Simulation summary

We ran GGA-PBEsol on CuGe4S2Se3 (R3m, no. 160) and found that its calculated VBM–CBM gap is 0.00 eV.
When MgCdZnO3 (P-3m1) (-3% uniaxial strain along [0001]) is calculated with r²SCAN-L, the calculated VBM–CBM gap is 1.41 eV.
We ran GLLB-SC on BiLi4K2Sb (Pmm2, no. 25) (-2.25% uniaxial strain along [001]) and found that its calculated VBM–CBM gap is 1.83 eV.
We ran GGA-PBEsol on CaC2N2Se2 (C2/c) and found that its calculated VBM–CBM gap is 2.81 eV.
We ran HSE on NbAlN2 (P3m1) and found that its calculated VBM–CBM gap is 0.00 eV.
We ran HSE on Y3Sc2GaN6 (Cmmm) (on the lattice of Y3Sc2InN6) and found that its calculated VBM–CBM gap is 1.28 eV.
We ran AM05 on AlNbTa (I4mm, no. 107) and found that its calculated VBM–CBM gap is 0.00 eV.
We ran HSE on ordered GeS0.5Se0.5 (I-42d, no. 122) and found that its calculated VBM–CBM gap is 0.00 eV. In the lab, GeS0.5Se0.5 (alloy, Pnma) shows a band gap of 1.28 eV (optical absorption).
We ran PBEsol+SOC on Ag4Mg2CaSr5 (I4/mmm, no. 139) and found that its calculated VBM–CBM gap is 0.00 eV.
We ran LMBJ on YSc2N3 (Pmmn, no. 59) and found that its calculated VBM–CBM gap is 0.99 eV.
We ran HSEsol on AuBa2 (R-3m, no. 166) (on the lattice of Ba2Pt) and found that its calculated VBM–CBM gap is 0.00 eV.
We ran HISS on MnCu2SiSe2Te2 (Fmm2, no. 42) and found that its calculated VBM–CBM gap is 1.76 eV.
When AlB2N3 (I-4m2, no. 119) (at 1.5 GPa) is calculated with PBEsol0, the calculated VBM–CBM gap is 5.20 eV.
We ran GGA-PBEsol on SnAuCu (I4/mmm, no. 139) (+1.5% biaxial strain in the (001) plane) and found that its calculated VBM–CBM gap is 0.00 eV.
When Al2In2N3As (Pm, no. 6) (-3% biaxial strain in the (001) plane) is calculated with AM05, the calculated VBM–CBM gap is 0.00 eV.
When InZnRh2 (P4/mmm, no. 123) (on the lattice of Rh2ZnAl) is calculated with HSE12s, the calculated VBM–CBM gap is 0.00 eV.
When InCsTe2 (I-4m2, no. 119) is calculated with HSE, the calculated VBM–CBM gap is 1.41 eV. Measurements on InCsTe2 (I4/mcm) find a band gap of 2.16 eV.
When MnNi5 (Cmmm) (on the lattice of TaNi5) is calculated with OFR2, the calculated VBM–CBM gap is 0.00 eV.
We ran WC on 2H-ScCuO2 (P63/mmc) (at 7.5 GPa) and found that its calculated VBM–CBM gap is 2.28 eV. Experiment gives ScCuO2 (phase not stated) at ambient pressure an optical gap of 3.3 eV.
When CdPb2I6 (P-31m, no. 162) (at 3 GPa) is calculated with HSE06+D3, the calculated VBM–CBM gap is 2.59 eV.
When Zn2MgSrSi2 (P-3m1, no. 164) is calculated with HSE, the calculated VBM–CBM gap is 0.00 eV.
When WCs2O4 (I-42m, no. 121) is calculated with HSE12, the calculated VBM–CBM gap is 6.07 eV.
We ran HSE on AgLa5S8 (F-43m, no. 216) and found that its calculated VBM–CBM gap is 3.06 eV.
We ran HSE on β-MoGe2 (I4/mmm) (-1.2% uniaxial strain along [100]) and found that its calculated VBM–CBM gap is 0.00 eV. Experimentally, unstrained MoGe2 (phase not stated) has a band gap of 0 eV (metallic, no gap).